With AM05, we obtain for PdFeO2 in R-3m (remark: doubtful: the result may owe much to the strain of another method's geometry) a magnetic moment per atom of 0.3 μB per atom.

With mBJ, we obtain for CuMoO$_{4}$ (copper molybdate) in Cmcm, no. 63 (uniaxial [100] strain of +2.4%) a magnetic moment per atom of 0.2 μB per atom.

With r2SCAN, we obtain for Pd$_{5}$V in Cmmm, no. 65 (-2.4% biaxial strain parallel to (100)) a magnetic moment per atom of 0.2 μB per atom.

With SOGGA, we obtain for Al$_{6}$Co$_{5}$Pt in Cmmm, no. 65 (pressurized to 8 GPa) a magnetic moment per atom of 0.1 μB per atom.

Calculations on Sn$_{2}$Fe$_{2}$Ag$_{4}$Se$_{7}$S in Pm, no. 6 (pressurized to 2 GPa) with OFR2 yield a magnetic moment per atom of 0.0 μB per atom.

With LDA, we obtain for PtFe$_{2}$ in P$\bar{3}$m1, no. 164 (pressurized to 20 GPa) a magnetic moment per atom of 1.9 μB per atom.

With r2SCAN, we obtain for Cu3Au-type Ni$_{3}$Pt (ε = +3% along [110], all other strain components zero) a magnetic moment per atom of 0.7 μB per atom. In the lab, unstrained Ni3Pt (Cu3Au type (L1_2), ordered, Pm-3m) shows a saturation moment per atom of 0.38 μB (annealed, ordered; extrapolated to 0 K).

Calculations on Mg$_{3}$CuO$_{4}$ in R$\bar{3}$m, no. 166 with PBEsol+SOC yield a magnetic moment per atom of 0.1 μB per atom.

With PBEsol+U, we obtain for PuCaO$_{4}$ in R$\bar{3}$m, no. 166 a magnetic moment per atom of 0.3 μB per atom.

Calculations on CoRh$_{3}$ in Pm$\bar{3}$m, no. 221 (uniaxial [110] strain of +1.5%) with r2SCAN yield a magnetic moment per atom of 0.9 μB per atom.

Calculations on Ga$_{5}$Mn$_{2}$ in P4/mbm, no. 127 with HSE06 yield a magnetic moment per atom of 1.0 μB per atom. In experiments on it, the saturation moment per atom is 0.3871 μB (magnetisation measurement).

Calculations on VMnFeMg in F-43m with PBEsol (remark: doubtful) yield a magnetic moment per atom of 0.5 μB per atom.

With HSE06, we obtain for BiPu$_{4}$As$_{3}$ in Pm$\bar{3}$m, no. 221 a magnetic moment per atom of 2.5 μB per atom.

With HSE06, we obtain for VLuNO in P4/mmm, no. 123 (+4.5% biaxial strain parallel to (001)) a magnetic moment per atom of 0.0 μB per atom.

With PBEsol, we obtain for Cu$_{2}$CeLaSi$_{2}$ in P$\bar{6}$m2, no. 187 a magnetic moment per atom of 0.1 μB per atom.

With optB86b-vdW, we obtain for Ga$_{2}$PdCo$_{2}$IrMn$_{2}$ in P$\bar{4}$m2, no. 115 a magnetic moment per atom of 1.1 μB per atom.

With r2SCAN, we obtain for Al$_{5}$NiPt$_{2}$Co$_{2}$ in Amm2, no. 38 (uniaxial [010] strain of -1.2%) a magnetic moment per atom of 0.2 μB per atom.

With PBEsol, we obtain for DyCoGa5 in P4/mmm a magnetic moment per atom of 0.6 μB per atom.

Calculations on CaCuFeP2 in I-4m2 with vdW-DF2 (remark: not the ground state; doubtful: it relaxed to a cell whose proportions differ from the given one's by over 8%) yield a magnetic moment per atom of 0.5 μB per atom.

With HSE06, we obtain for Al$_{5}$Cr in P$\bar{6}$2m, no. 189 a magnetic moment per atom of 0.5 μB per atom.

Calculations on filled skutterudite Fe$_{4}$CaSb$_{12}$ with PBEsol yield a magnetic moment per atom of 0.1 μB per atom.

With r2SCAN, we obtain for AgNi$_{6}$Rh in P4/mmm, no. 123 a magnetic moment per atom of 0.7 μB per atom.

Calculations on L12 TiCo3 in Pm-3m (+1.5% uniaxial strain along [111]) with PBEsol (remark: doubtful) yield a magnetic moment per atom of 0.6 μB per atom.

With PBEsol, we obtain for Co$_{3}$Y in R$\bar{3}$m, no. 166 (uniaxial [0001] strain of +0.8%) a magnetic moment per atom of 0.8 μB per atom. Experiment gives unstrained Co3Y (R-3m) a saturation moment per atom of 0.3125 μB (polycrystal, 4.2 K, magnetisation isotherms to 10 T).